r2SCAN+U+rVV10 predicts that Cl5 Cs1 Fe2 O1 (C2/m) has a formation energy of -1.44 eV per atom.
HSE06 predicts that B2 Mg1 O6 Sr2 (C2/m) has a calculated band gap of 6.52 eV. Measurements on it find an optical gap of 7.21 eV (single crystal, UV cut-off edge in transmission).
the learned potential PET-OMATPES, at its own relaxed structure and not DFT's predicts that Al2 Mn2 Pt1 (I4/mmm) has a volume in a learned potential, at its own relaxed structure of 14.57 Å³ per atom, a formation energy in a learned potential, at its own relaxed structures of -0.572 eV per atom and an energy above rivals in a learned potential, at its own relaxed structures of 119 meV per atom.
r2SCAN predicts that ScZrAl2 (Amm2) has a density of 3.99 g/cm³, an energy above competing phases of 52 meV/atom, a cohesive energy of 4.68 eV/atom and a states at Fermi level of 0.71 per eV per atom.
PBE predicts that As3 Rh2 (Pbcn) has a net magnetic moment of 0.00 μB per atom.
r2SCAN+U+rVV10 predicts that Ba3 O11 Sr4 V2 (I4/mmm) has a lead of parallel spins over the best other order of -68 meV per magnetic atom.
r2SCAN predicts that Br4 Tl2 Zn1 (Ibam) has an electronic permittivity by r2SCAN of 4.35.
r2SCAN gives Al4 Pt3 Sr1 (P4/mmm) (no spin) a density of 8.61 g/cm³, a cohesive energy of 5.17 eV/atom and a states at Fermi level of 0.41 per eV per atom.
r2SCAN gives Ba1 Pt4 Rb1 (Cmmm) a volume of 23.5 Å³ per atom.
r2SCAN predicts that Bi2 Mn2 Te5 (P-3m1) has a largest atomic moment of 4.47 μB, a magnetisation of 0.00 T and a lead of parallel spins over the best other order of -15 meV per magnetic atom.
HSE06 predicts that Ba2 C5 N10 Tb2 (Cmcm) (remark: 4f levels left out) has a calculated least direct gap of 4.11 eV.
r2SCAN predicts that Ga1 Li3 Sn2 (I4_1/amd) has a calculated band gap of 0.00 eV.
G0W0 from r2SCAN predicts that B2 F7 K1 (Pa-3) (start: r²SCAN) has a least direct gap by G0W0 from r2SCAN of 14.15 eV and an excess of the least direct gap over the band gap by G0W0 from r2SCAN of 0.01 eV.
r2SCAN gives F6 Fe1 Sn1 (R-3) a net magnetic moment of 0.00 μB per atom.
PBE predicts that Ta13Sn3 (Fm-3) has a shear modulus of 67 GPa and a Young's modulus of 178 GPa.
HSE06 gives CoCl (P63/mmc) a calculated band gap of 1.75 eV.
r2SCAN predicts that NbCrB4 (P6/mmm) has a net magnetic moment of 0.00 μB per atom.
r2SCAN predicts that K2CaSnI6 (P21/m) has a volume of 54.4 Å³ per atom.
r2SCAN+rVV10 gives ferric oxychloride (Pca2_1) a density of 2.99 g/cm³, an energy above competing phases of 79 meV/atom and a cohesive energy of 4.42 eV/atom. Measurements on FeOCl (Pmmn) find a density of 3.606 g/cm³ (single crystal, X-ray density).
r2SCAN gives Cu1 Ir1 Ti6 (Pm-3) a density of 7.24 g/cm³, an energy above competing phases of 25 meV/atom, a cohesive energy of 5.22 eV/atom and a states at Fermi level of 0.87 per eV per atom.
r2SCAN predicts that B4 Ta1 V1 (P6/mmm) has a shear modulus of 236 GPa and a Young's modulus of 563 GPa.
r2SCAN gives Hf4 N5 Sc1 (I4/m) a net magnetic moment of 0.00 μB per atom.
r2SCAN+U predicts that Na3 Ni3 O8 Pt1 (P-1) has a formation energy of -1.28 eV per atom.
r2SCAN gives barium cobaltite (P2_12_12_1) a volume of 16.8 Å³ per atom. When BaCoO3 (P-6m2) is measured, the volume is 13.11 Å³/atom (diffraction).